* M-O4TaY (space group C2/c), at a pressure of 1.5 GPa: r²SCAN+SOC V/N 12 Å³ per atom [experiment: O4TaY (P2/c) at ambient pressure: volume 12.25 Å³/atom (diffraction)]